DFT results

We ran r2SCANh on orthorhombic Al3In2As5 (Cmc21, orthorhombic) and found that its calculated band-gap energy is 2.08 eV.
We ran DFT-r2SCAN on rhombohedral Sn4Ag3 (R-3m, rhombohedral) and found that its magnetic moment is 0.00 Bohr magnetons per atom.
We ran DFT-r2SCAN on the (01-14) facet of trigonal Mo2F (P-3m1, trigonal) (remark: perhaps lowered by a distortion) and found that its specific surface energy is 0.37 J/m2.
When rhombohedral SnGeTe2 (R3m, rhombohedral) (temperature: 900, bands: hse06, carriers: electrons, doping: 19) is calculated with r2SCAN's bands fitted to HSE06's (with spin-orbit coupling), the input bandgap (HSE06+SOC) is 0.40 eV.
When monoclinic Sc2Si2O7 (C2/m, monoclinic) (temperature: 300) is calculated with Boltzmann equation in PET-MAD, on a structure that the potential relaxed and DFT didn't, the mean lattice thermal conductivity κL at 300 K (BTE, machine learning potential) is 10.42 W/m-K, the κL along the highest-κL direction (BTE, MLIP, 300 K) is 12.06 W/m-K, the lattice contribution to the thermal conductivity at 300 K, minimized over direction (Boltzmann equation, ML interatomic potential) is 9.56 W/m-K, the ratio of maximum to minimum directional lattice thermal conductivity at 300 K from the Boltzmann transport equation with a machine learning interatomic potential is 1.26, the isotopically pure mean κL at 300 K (MLIP, BTE) is 10.44 W/m-K and the MLIP-predicted mean relative line width of the phonon modes at 300 K from the Peierls-Boltzmann equation is 1.71 %. Experimentally, it has a thermal conductivity of 9.3 W/(m K) (polycrystal, 295 K, steady-state thermoreflectance).
When cubic Y4C3 (I-43d, cubic) (temperature: 600, bands: hse06, carriers: holes, doping: 19) is calculated with AMSET without the carriers' screening of phonons (r2SCAN's bands fitted to HSE06's, with spin-orbit coupling), the Seebeck coefficient calculated with AMSET at 600 K and a hole concentration of 10¹⁹ cm⁻³ is 320 μV/K, the peak thermoelectric power factor (PF) for holes calculated with AMSET at 600 K is 15.9 μW/(cm K²), the (S²σ)_max for hole doping along the highest-PF axis (AMSET, T = 600 K) is 15.9 μW/(cm K²), the AMSET p-type PF_best/PF_worst at 600 K and the optimal doping for the best axis is 1.0 and the maximum p-type thermoelectric figure of merit at 600 K (assumed κL) is 0.61.
We ran r2SCAN+D4 on monoclinic Se2O5 (P21/c, monoclinic) and found that its εs is 9.3.
When Ca6Ta7N14 (R-3) (wavelength: 555, thickness: 200) is calculated with PBEsol, from the optical spectrum, the free-carrier plasma frequency ωp is 3.64 eV.